Task: estimate the PBEsol result for L12 YIn₃ (biaxially strained by -4.5% in the (001) plane) (remark: doubtful).
Answer: λ_ep 0.416

Task: estimate the PBEsol result for B2 cobalt aluminide in Pm-3m.
Answer: λ_ep 0.063 and electronic mean free path at T = 300 K 63.96 nm

Q: What does PBEsol give for face-centered cubic silver (under 20 GPa)?
A: The λ_ep is 0.089 and the electronic mean free path at T = 300 K is 71.11 nm.
Measurements on Ag (Fm-3m) at ambient pressure find an electron–phonon coupling constant of 0.11 (tunnelling).

Q: What does PBEsol give for L12 Pt₃In?
A: The λ_ep is 0.398 and the electronic mean free path at T = 300 K is 5.775 nm.

Task: estimate the PBEsol result for purple plague in Fm-3m (cell parameters taken from AuIn₂).
Answer: λ_ep 0.704 and electronic mean free path at T = 300 K 7.611 nm

Task: estimate the PBEsol result for rock-salt lanthanum monoselenide in Fm-3m.
Answer: λ_ep 0.372 and electronic mean free path at T = 300 K 6.815 nm
In the lab, it shows an electron–phonon coupling constant of 0.42 (by McMillan's formula, quoted in Table S2 with specific-heat data).

Q: What does r²SCAN give for TiAgAl₂ in P-6m2 (remark: doubtful)?
A: The λ_ep is 0.394.